First-principles data

Task: estimate the DFT (r2SCAN) result for the (110) surface of Li6MgI8 (Fm-3m).
Answer: surface energy 0.18 J/m²

Q: What does PBEsol+DMFT at 600 K with a fixed double counting, paramagnetic give for C15 TiCo2?
A: The paramagnet's gap by DMFT is 0.0 eV, the mass enhancement by DMFT is 1.42, the electronic heat capacity coefficient γ by DMFT, per formula unit is 16.6 mJ/(mol K²), the largest instantaneous local moment along one axis by DMFT is 1.64 μB and the paramagnet's largest lasting local moment along one axis by DMFT is 0.27 μB.

Task: estimate the DFT (r2SCAN) result for Mn2ZrO6 (P4_2/mnm, No. 136).
Answer: shear modulus 110 GPa and Young's modulus 284 GPa

Q: What does DFT (r2SCAN) give for CdMn2S3 (Cc, No. 9)?
A: The density is 3.89 g/cm³, the energy above competing phases is 9 meV/atom and the cohesive energy is 3.74 eV/atom.

Task: estimate the DFT (r2SCAN) result for Fe2WO6 (P-31m, No. 162).
Answer: volume 10.3 Å³ per atom
When Fe2WO6 (Pbcn) is measured, the volume is 10.59 Å³/atom (diffraction).

Task: estimate the r²SCAN+rVV10 result for LiAlHO (P-3m1, No. 164).
Answer: formation energy -1.61 eV per atom

Q: What does DFT (r2SCAN) give for the hexagonal Mn3Ge (10-10) surface?
A: The surface energy is 1.26 J/m².

Q: What does r²SCANh give for HfTaN3 (R-3)?
A: The volume is 12.0 Å³ per atom.